First-principles data

We ran r²SCAN on monoclinic InGa3N3As [Cm, no. 8] ((010) biaxial strain, ε = +3%) and found that its density of states within about 0.2 eV of the Fermi level is 0.080 states/eV per atom, its energy relative to the unstrained cell is 20.97 meV/atom and its mean in-plane stress, positive in tension is 7.224 GPa.
We ran SevenNet-l3i5 (machine-learned potential) on rhombohedral CuHfAs2 [R-3m, no. 166] (remark: doubtful: it relaxed to a cell whose proportions differ from the given one's by over 8%) and found that its formation energy is -0.38 eV/atom.
We ran SCAN+rVV10 on tetragonal Rh2AgIn [P4/mmm, no. 123] (same cell size and shape as Rh2ZnIn) and found that its density of states within about 0.2 eV of the Fermi level is 0.847 states/eV per atom and its mean Fermi velocity is 3.846 10⁵ m/s.
When orthorhombic Zr2AuB2 [Cmmm, no. 65] is calculated with GGA-PBEsol, the longitudinal speed of sound in a polycrystal is 5.362 km/s, the transverse speed of sound in a polycrystal is 2.811 km/s and the elastic Debye temperature is 389.2 K.
When tetragonal tetrapalladium sulfide [P-421c, no. 114] (+2.4% [100] uniaxial strain) is calculated with r²SCAN, the density of states within about 0.2 eV of the Fermi level is 0.512 states/eV per atom, the energy relative to the unstrained cell is 3.510 meV/atom and the uniaxial stress, positive in tension is 3.121 GPa.
We ran r²SCAN on rhombohedral Ba2AuO2Cl [R-3m, no. 166] (remark: doubtful) and found that its hole mass (harmonic mean over directions) is 4.508 m_e.
When tetragonal MgZnCuInS4 [I-4, no. 82] is calculated with GGA-PBEsol, the longitudinal speed of sound in a polycrystal is 5.149 km/s, the transverse speed of sound in a polycrystal is 2.518 km/s and the elastic Debye temperature is 306.2 K.
When rhombohedral RbBrCl2 [R-3m, no. 166] is calculated with LDA, the bulk modulus is 20 GPa.
When tetragonal CuYTe2 [I-42d, no. 122] (same cell size and shape as CuInTe2) is calculated with r²SCAN, the calculated band gap is 1.25 eV. Measurements on unstrained CuYTe2 (low-temperature trigonal, P-3m1) find a band gap of 0.6 eV (ceramic).
We ran r²SCAN on monoclinic Mg2TiGeO6 [C2/m, no. 12] and found that its volume is 9.4 Å³/atom.
When tetragonal IrPt4Al5 [P4/m, no. 83] is calculated with LDA+SOC, the calculated band gap is 0.00 eV.
We ran AM05 on rhombohedral YTl2InCl6 [R3, no. 146] and found that its calculated band gap is 3.54 eV.
When rhombohedral BaPt2In [R-3m, no. 166] is calculated with LDA, the formation energy is -0.64 eV/atom.
We ran GGA-PBEsol on hexagonal CaZnGe [P63mc, no. 186] (under 0.5 GPa pressure) (remark: without LO-TO splitting) and found that its highest zone-center phonon frequency is 245 cm-1.
We ran GGA-PBEsol on orthorhombic ScIn2N3 [Imm2, no. 44] (remark: doubtful) and found that its static dielectric constant is 12.6.
We ran HSE on hexagonal yttrium monoxide [P63/mmc, no. 194] and found that its volume is 13.9 Å³/atom.